Compound; Space group; System; Functional; Remark; Result; experiment
RbGeVCl6; P312; neutral Cl self-interstitial (Cl_{i}), 27-atom cell; HSEsol; doubtful; calculated widest gap near the Fermi level 1.173 eV; -
Cu2ZnSiSSe3; P1; neutral vacancy on the Se sublattice (V_{Se}) (site 1 of 2), 40-atom cell; r²SCAN+SOC; -; "calculated widest gap near the Fermi level 0.671 eV; calculated gap between filled and empty levels 0.451 eV"; -
HgZn2Te3; Cm; neutral vacancy on the Zn sublattice (V_{Zn}), 30-atom cell; HSE06; doubtful: the run may have ended in a false, metastable or unconverged electronic or spin state; "calculated widest gap near the Fermi level 1.356 eV; calculated gap between filled and empty levels 0.000 eV"; -
bixbyite In2O3; Ia-3; -; RS-DDH; -; "calculated widest gap near the Fermi level 3.144 eV; calculated gap between filled and empty levels 3.144 eV"; optical gap = 3.75 eV (cubic bixbyite)
GaAlSeS; P3m1; -; r²SCAN+D3(BJ); -; "calculated widest gap near the Fermi level 1.669 eV; calculated gap between filled and empty levels 1.669 eV"; -
ordered Cd0.5Zn0.5Se; I-42d; neutral Cd-on-Zn antisite (Cd_{Zn}), 32-atom cell; TM; -; "calculated widest gap near the Fermi level 1.025 eV; calculated gap between filled and empty levels 1.025 eV"; undoped Cd0.5Zn0.5Se (alloy, F-43m): band gap = 2.1 eV (experimental value quoted from Adachi's 2009 compilation)
Sc6InAlN8; P-42m; -; HSE06; -; "calculated widest gap near the Fermi level 3.370 eV; calculated gap between filled and empty levels 3.370 eV"; -
In2Ga2SeTe3; P3m1; neutral vacancy on the Te sublattice (V_{Te}) (site 1 of 3), 32-atom cell; HSE06+D3(BJ); -; "calculated widest gap near the Fermi level 0.433 eV; calculated gap between filled and empty levels 0.433 eV"; -
chalcopyrite ZnSnAs2; I-42d; substitutional Hf on the Zn site (Hf_{Zn}), 1 in 8; r2SCAN; -; "calculated widest gap near the Fermi level 0.454 eV; calculated gap between filled and empty levels 0.000 eV"; undoped ZnSnAs2 (I-42d): band gap = 0.73 eV
AgIBr2; C2/m; substitutional Zn on the Ag site (Zn_{Ag}), 1 in 8; HSE06; -; "calculated widest gap near the Fermi level 0.786 eV; calculated gap between filled and empty levels 0.000 eV"; -
CdZnSSe; Pm; neutral Cd vacancy (site 1 of 4), 32-atom cell; HSE06; doubtful: the run may have ended in a false, metastable or unconverged electronic or spin state; "calculated widest gap near the Fermi level 1.896 eV; calculated gap between filled and empty levels 0.000 eV"; Cd0.5Zn0.5S0.5Se0.5 (wurtzite, P63mc): band gap = 2.45 eV (film, 300 K, optical transmission)
1T-HfSe2; P-3m1; substitutional Te on the Hf site (Te_{Hf}), 1 in 9; HSE06; -; "calculated widest gap near the Fermi level 1.421 eV; calculated gap between filled and empty levels 1.421 eV"; undoped HfSe2 (P-3m1): band gap = 1.13 eV